Calculated properties

Task: estimate the G0W0 from r²SCAN result for LiY4Mg3 (Pmmm) (start: r²SCAN).
Answer: lifetime of electrons at 2 eV by G0W0 3.4 fs, inelastic mean free path of electrons at 2 eV by G0W0 1.1 nm, lifetime of holes at 2 eV by G0W0 1.7 fs, inelastic mean free path of holes at 2 eV by G0W0 0.8 nm and inelastic mean free path of electrons at 5 eV by G0W0 0.3 nm

Task: estimate the PBEsol result for CaLaAlSi2 (Pnma).
Answer: bulk modulus 70 GPa

Task: estimate the r²SCAN result for Nb2VO6 (P42/mnm).
Answer: calculated Kane energy of the transition across the least direct gap 0.00 eV

Q: What does HSE06 give for LaYBeSiO6 (P4/nmm)?
A: The calculated least direct gap is 4.35 eV, the density is 6.20 g/cm³ and the energy above competing phases is 247 meV/atom.

Q: What does r²SCAN give for Pd2OCl2 (palladium(II) oxide chloride) (I41/amd)?
A: The net moment is 0.00 μB/atom.

Q: What does HSE06 give for Cu3VO4 (copper(I) orthovanadate) (I-42m)?
A: The calculated band gap is 1.81 eV.
Measurements on Cu3VO4 (I-42m) find an optical gap of 1.17 eV (roughly, at an unstated temperature, by diffuse reflectance, on a powder).

Task: estimate the r²SCAN+rVV10 result for PbTe (lead monotelluride) (P63/mmc).
Answer: energy of formation -0.48 eV/atom
Experimentally, PbTe (Fm-3m) has a formation enthalpy of -70.6 kJ/mol, or -0.366 eV per atom (at 298 K).

Q: What does strained cells' stresses (r²SCAN) give for RbRh5S8 (C2/m) (temperature: 600, bands: hse06, carriers: holes, doping: 19)?
A: The longitudinal modulus, as AMSET was given it is 125 GPa.

Q: What does r²SCAN give for PoTe3O12 (R-3)?
A: The volume is 12.0 Å³/atom.

Task: estimate the r²SCAN+U result for Li2PbNiO4 (P2/c).
Answer: density 6.88 g/cm³ and energy above competing phases 3 meV/atom

Task: estimate the r²SCANh result for Rb4NaLu3Ta2O12 (P2).
Answer: net moment 0.00 μB/atom

Task: estimate the r²SCAN+D4 result for Li4Cu2Te3 (P-3m1).
Answer: bulk modulus 41 GPa